First-principles data

crystal	functional	calculated band gap [eV]	observed
K2NiF4-type Cs₂CdCl₄	DD-RSH-CAM with spin-orbit coupling	6.84	Cs2CdCl4 (Ruddlesden-Popper n=1, I4/mmm): optical gap 4.91 eV (nanostructure, 11 nm, diffuse reflectance UV-vis)